Calculated properties

Formula & Symmetry & Case & Theory & Result & lab value \\
\hline
La2W2O9 & P-1 & - & AMSET (on r2SCAN's bands) & electron drift mobility in the photodiode 1.2 cm²/Vs; photodiode hole mobility μ$_{h}$ 2.0 cm²/Vs & - \\
BeO & Pnma & temperature: 300, grain: 20 & r2SCAN+rVV10 & largest eigenvalue of κ$_{lat}$ (r2SCAN, phonon BTE, T = 300 K) 184.88 W/m·K; Tr(κ$_{L}$)/3 of the isotopically pure material at 300 K (BTE, r2SCAN functional) 137.93 W/m·K; 4ph scattering rate Γ$_{4ph}$ normalised by the total rate for heat-carrying modes at 300 K (BTE with r2SCAN force constants) 5.1 %; thermal-conductivity-weighted median phonon mean free path at 300 K from r2SCAN BTE calculations 129.7 nm; phononic thermal conductivity κ$_{ph}$ parallel to the crystallographic a axis at 300 K from the BTE at the r2SCAN level 139.37 W/m·K; lattice thermal cond. κ$_{latt}$ ∥ b (T = 300 K, r2SCAN, Boltzmann eq.) 184.88 W/m·K & BeO (bromellite, P63mc): thermal conductivity 370 W/(m K) (in the basal plane) \\
KNaLiP$_{7}$ & P2$_{1}$2$_{1}$2$_{1}$ & temperature: 300 & r²SCAN & c-axis lattice thermal conductivity at 300 K from the Boltzmann transport equation with r2SCAN 0.49 W/m·K & - \\
Mg2Zr4Pt4Sn5 & R3m & - & r²SCAN & magnetic moment per atom 0.00 μB/atom & - \\
Be$_{3}$MnS$_{4}$ & I$\bar{4}$2m & - & r²SCAN & modulus of rigidity 46 GPa; tensile modulus 118 GPa & - \\
HfBeB & P$\bar{6}$m2 & - & r2SCAN+rVV10 & magnetic moment per atom 0.00 μB/atom & - \\
Ti$_{7}$Ta & P$\bar{6}$m2 & - & r²SCAN & crystal density 6.14 g cm⁻³; signed distance to the hull of all other phases (positive above) 58 meV per atom; energy of cohesion 5.04 eV per atom; DOS at E$_{F}$ 1.20 per eV per atom & - \\
Ga$_{2}$GeTe & Pmn2$_{1}$ & - & r2SCAN+rVV10 & crystal density 5.37 g cm⁻³; signed distance to the hull of all other phases (positive above) 42 meV per atom; energy of cohesion 3.34 eV per atom & - \\
BP & R3m & start: r²SCAN & G0W0@r2SCAN & minimum direct G0W0 band gap (r2SCAN starting point) 4.03 eV; energy of the minimum direct gap above E$_{g}$ in r²SCAN-based G₀W₀ 1.88 eV & BP (F-43m): smallest direct gap 4.25 eV (film, photo- and electroreflectance) \\
NbSiN$_{3}$ & C2/m & - & r²SCAN & ΔH$_{f}$ -1.01 eV per atom & - \\
KFePtO4 & P2/c & - & r2SCAN+U & mean atomic volume 14.7 Å³ per atom & - \\
Sn6SbAs7 & R-3 & - & r²SCAN & crystal density 6.74 g cm⁻³; signed distance to the hull of all other phases (positive above) 40 meV per atom; energy of cohesion 3.04 eV per atom; DOS at E$_{F}$ 0.35 per eV per atom & - \\
Ca$_{2}$HBr$_{2}$F & P$\bar{4}$m2 & - & r2SCAN+rVV10 & mean atomic volume 19.6 Å³ per atom & - \\
Os$_{2}$Ga$_{5}$Al & Cmm2 & - & HSE06 & calculated minimum vertical gap between the valence and conduction bands 1.53 eV & - \\
Ca3Bi2Sc3Se4 & P-3m1 & gap: HSE06, wavelength: 248, period: 100, width: 30, height: 150 & r2SCAN, with independent particles & optical constant n of the film at a wavelength of 248 nm 2.35; extinction coefficient k of the film at 248 nm 1.55 & - \\
YOF & P2/c & - & r²SCAN & ΔH$_{f}$ -4.18 eV per atom & YOF (R-3m): formation enthalpy -1235 kJ/mol (powder, 298 K, oxide melt drop solution calorimetry) \\